Calculated properties

Calculations on BaMgF4 (barium magnesium fluoride) (Cmc21) with HSE06+D3 (remark: of the electrons alone, at long wavelengths) yield an index of refraction of 1.48 and a linear birefringence of 0.0287. As measured, it has a refractive index of 1.4604 (at 1064 nm, along c). Calculations on La2MgTiO6 (lanthanum magnesium titanate) (P21/c) with vdW-DF2 yield a cell volume per atom of 13 Å³ per atom. Experiment gives it a volume of 12.10 Å³/atom (diffraction). With r²SCAN, we obtain for zircon-type yttrium chromate(V) a unit-cell edge length a of 7.115 Å and a c-axis lattice parameter of 6.242 Å. Experimentally, it has a = 7.089, c = 6.281 Å (zircon, 300 K, powder XRD). Calculations on Mg2GeSe4 (Pnma) with r²SCAN yield a ΔH_f of -1.0 eV/atom.